Simulation summary

Q: What does r2SCAN meta-GGA give for HgIr4P12 (Im-3)?
A: The bulk modulus is 182 GPa.

Task: estimate the r2SCAN+rVV10 result for alpha-rubidium azide.
Answer: mass density 2.95 g/cm^3, energy above the lowest-energy combination of other phases -43 meV atom⁻¹ and cohesive energy Ec 4.04 eV atom⁻¹
In experiments on it, the density is 2.79 g/cm³.

Task: estimate the GGA-PBEsol result for GeNiSr7 (P-6m2).
Answer: mass density 3.23 g/cm^3 and DOS at the Fermi level 1.09 per eV per atom

Task: estimate the r2SCAN meta-GGA result for Cl2O5Zr (C2).
Answer: theoretical E_gap 3.0 eV

Task: estimate the r2SCAN meta-GGA result for H4RhSr2 (I4/mmm).
Answer: K0 42 GPa, modulus of rigidity (G) 23 GPa and Young's modulus 59 GPa

Task: estimate the r2SCAN meta-GGA result for BiKO2 (C2/c).
Answer: mass density 6.09 g/cm^3, energy above the lowest-energy combination of other phases -42 meV atom⁻¹ and cohesive energy Ec 3.70 eV atom⁻¹

Task: estimate the HSE06+D3 result for GeHfTe4 (Pmn2_1).
Answer: theoretical E_gap 0.9 eV
In the lab, GeHfTe4 (Cmc21) shows a band gap of 0.6 eV (UV-vis-NIR absorption).

Task: estimate the r2SCAN meta-GGA result for scotlandite (lead sulfite).
Answer: DOS effective mass of electrons mde 0.97 m₀, electron effective mass in the lightest direction 0.54 m₀, m*e along the heaviest axis 1.62 m₀, interband spacing to the next-higher band at the electron band edge 0.47 eV, valence-band DOS effective mass 2.55 m₀ and hole effective mass in the lightest direction 1.20 m₀

Task: estimate the r2SCAN meta-GGA result for Nb2O4Sr (Pbcm).
Answer: magnetic moment 0.0 μB/atom

Task: estimate the r2SCAN meta-GGA result for Bi3SbZr5 (P6_3/mcm).
Answer: theoretical E_gap 0.0 eV

Task: estimate the r2SCAN+U result for MoO6Rh2 (P4_2/mnm).
Answer: ΔEf -1.4 eV atom⁻¹

Task: estimate the GGA-PBEsol result for GaLa3N (R-3c).
Answer: theoretical E_gap 0.0 eV

Task: estimate the r2SCAN+rVV10 result for PbBr2 (C2/m).
Answer: ΔEf -1.0 eV atom⁻¹
Experimentally, PbBr2 (Pnma) has a formation enthalpy of -277.4 kJ/mol (298 K).

Task: estimate the r2SCAN meta-GGA result for K2Pb2Se3 (I213).
Answer: mass density 5.57 g/cm^3 and cohesive energy Ec 3.06 eV atom⁻¹

Q: What does r2SCAN meta-GGA give for CNaO2Ti2 (P-3m1)?
A: The mass density is 4.35 g/cm^3, the energy above the lowest-energy combination of other phases is -34 meV atom⁻¹, the cohesive energy Ec is 6.15 eV atom⁻¹ and the DOS at the Fermi level is 0.21 per eV per atom.

Q: What does r2SCAN meta-GGA give for NaNdO6Ti2 (Pmc2_1) (remark: without LO-TO splitting)?
A: The highest optical phonon frequency at Γ is 829 cm⁻¹.